DFT results

Ir9Pt (P-6m2) / MACE-MPA-0 (machine-learned potential) / modulus of rigidity (Hill average) 135.4 GPa / Young's modulus E in the Hill approximation 361.5 GPa / elastic stiffness constant C11 650.9 GPa / elastic stiffness constant C12 275.4 GPa / elastic stiffness constant C13 243.1 GPa / elastic stiffness constant C33 499.6 GPa
tetragonal Al5Ti4Cu (P4/mmm, No. 123) / GGA-PBEsol / computed VBM–CBM gap 0.00 eV
triclinic C10H6Cl2N2O4 (P-1, No. 2) / r2SCAN+D4 / atomic volume 11.6 A^3/atom; vs observed: volume = 12.06 Å³/atom (200 K, diffraction)
hexagonal Ru3YbB2 (P6/mmm, No. 191) / PBEsol+SOC / density of states N(E) averaged over approximately EF ± 0.2 eV 1.002 states/eV per atom
trigonal SnVTa2Se8 (P3m1, No. 156), -2% uniaxial strain parallel to [11-20] / r2SCAN+rVV10 / mean lateral strain ε_lat 0.541 %
monoclinic Al6In2N4Sb3As (Cm, No. 8) / r²SCAN / density of states N(E) averaged over approximately EF ± 0.4 eV 0.133 states/eV per atom
Zr2VAl3 (R-3m), spins alternating (10-11) planes / GGA-PBEsol / net spin moment 0.00 Bohr magnetons per atom
monoclinic ZnNaRbSe2 (C2/c, No. 15) / HSE / ρ_calc 3.759 g/cc / avg. NN distance rNN 2.753 angstrom / cell length a 8.641 angstrom / b 12.12 angstrom / c 6.800 angstrom / ∠(a, c) of the conventional cell 124.6 °
monoclinic Ag4Sr3Si2 (C2/m, No. 12) / PET-MAD-S 1.6 (machine-learned potential) / modulus of rigidity (Hill average) 23.77 GPa / Young's modulus E in the Hill approximation 61.45 GPa / Poisson's ratio from the Hill-averaged bulk and shear moduli 0.293 / isotropic aggregate VP 3.883 km s⁻¹ / vt (polycrystal) 2.103 km s⁻¹ / Debye temperature derived from elastic moduli 236.6 K
triclinic C8H6Br4 (P-1, No. 2) / r2SCAN+D3(BJ) (remark: doubtful) / reciprocal of the direction-averaged inverse hole effective mass 2.278 mₑ
tetragonal Lu5Se4O (I4/mmm, No. 139) / HSE / computed VBM–CBM gap 0.00 eV
Cr3Se4 (P-1), +3% biaxial strain in the (001) plane, other dimensions held / PET-OMat-S (machine-learned potential) (remark: doubtful) / strain energy 14.64 meV/atom / average of the two in-plane principal stresses (tension taken as positive) 3.771 GPa
tetragonal Ta2CrCN2 (I4/mmm, No. 139) / PET-OMat-S (machine-learned potential) / E_f -0.64 eV/atom
orthorhombic V10SrO15 (Cmce, No. 64), +3% strain along the [010] axis, no transverse cell relaxation / MACE-MPA-0 (machine-learned potential) (remark: doubtful: it relaxed to a cell whose proportions differ from the given one's by over 8%) / wavenumber of the lowest-lying optical phonon at the Brillouin zone centre (negative if imaginary) -237.6 1/cm
orthorhombic GaBNP (Cmm2, No. 35) / HSE06+D3(BJ) / computed VBM–CBM gap 1.32 eV
trigonal PdCo4Fe (P3m1, No. 156) / SCAN+rVV10 (remark: doubtful: it includes the strain energy of another functional's geometry) / E_f 0.05 eV/atom
rhombohedral Pd2Cu7La3 (R-3m, No. 166) / r²SCAN / E_f -0.26 eV/atom
tetragonal SnCo2Hf (P4_2/mmc, No. 131) / PET-OMat-S (machine-learned potential) / bulk elastic modulus 134 GPa
tetragonal CrBaLi2O4 (I-42m, No. 121), keeping the Li2SrCrO4 lattice / LC-ωPBE / elastic stiffness constant C44 15.32 GPa / highest spin moment of any atom 1.597 Bohr magnetons / Poisson's ratio from the Hill-averaged bulk and shear moduli 0.385 / isotropic aggregate VP 6.096 km s⁻¹ / vt (polycrystal) 2.637 km s⁻¹ / Debye temperature derived from elastic moduli 390.7 K
orthorhombic Os3Mo (Pmmn, No. 59), +0.75% biaxial strain parallel to (100) / PET-OMAD-S (machine-learned potential) / atomic volume 14.3 A^3/atom
tetragonal Ga4Co3Mn (P4/mmm, No. 123) / r²SCAN / computed VBM–CBM gap 0.00 eV
Ba2SrAl2SnO9 (P-3m1) / PET-OMat-S (machine-learned potential) / atomic volume 12.8 A^3/atom
Sc2Pd2Sn (P4/mbm) / GGA-PBEsol / E_f -0.90 eV/atom
hexagonal SnNi2Sb (P-6m2, No. 187), +2.25% biaxial strain parallel to (11-20) / r²SCAN / atomic volume 17.4 A^3/atom
cubic AlPtTcTi (F-43m, No. 216) / WC (remark: doubtful: the gap is so narrow that the bands may be crossed or inverted) / computed minimum direct energy gap 0.073 eV
thortveitite-type In2Ge2O7 (C2/m, No. 12), -2.4% biaxial strain parallel to (100) / MACE-MPA-0 (machine-learned potential) / atomic volume 13.1 A^3/atom; vs observed: unstrained In2Ge2O7 (C2/m): volume = 12.54 Å³/atom (diffraction)
MgTiRh4Zn2 (P4/mmm) / PET-OMAD-S (machine-learned potential) / modulus of rigidity (Hill average) 77.98 GPa / Young's modulus E in the Hill approximation 203.5 GPa / elastic stiffness constant C11 297.2 GPa / elastic stiffness constant C12 95.63 GPa / elastic stiffness constant C13 136.2 GPa / elastic stiffness constant C33 234.3 GPa
wurtzite BeO, -1.2% uniaxial strain parallel to [1-100] / HSE / cell length a 2.666 angstrom / c 4.370 angstrom / ρ_calc 3.066 g/cc / avg. NN distance rNN 1.630 angstrom / shortest Be–neighbor distance in the first coordination shell 1.630 angstrom / d_max from Be to its first coordination shell 1.649 angstrom; vs observed: unstrained BeO (P63mc): density = 3.025 g/cm³ (given as specific gravity); unstrained BeO (wurtzite, P63mc): a = 2.695, c = 4.39 Å
orthorhombic Ga2IrLa (Cmcm, No. 63) / PET-OMat-S (machine-learned potential) / wavenumber of the lowest-lying optical phonon at the Brillouin zone centre (negative if imaginary) 50.18 1/cm
theta-CuAl2 (I4/mcm, No. 140) / GGA-PBEsol / density of states N(E) averaged over approximately EF ± 0.2 eV 0.344 states/eV per atom
trigonal AlGa7Se5S3 (P3m1, No. 156) / HSE06+D3 / cell length a 3.692 angstrom / c 32.48 angstrom / ρ_calc 4.357 g/cc / avg. NN distance rNN 2.408 angstrom / shortest Se–neighbor distance in the first coordination shell 2.424 angstrom / d_max from Se to its first coordination shell 2.440 angstrom
trigonal Cu2Pt2Co (P-3m1, No. 164), +2.4% uniaxial strain parallel to [0001] / r²SCAN / density of states N(E) averaged over approximately EF ± 0.2 eV 0.670 states/eV per atom / spin polarisation near the Fermi level -49.39 % / highest spin moment of any atom 2.085 Bohr magnetons / strain energy 6.016 meV/atom / tension-positive uniaxial stress 6.167 GPa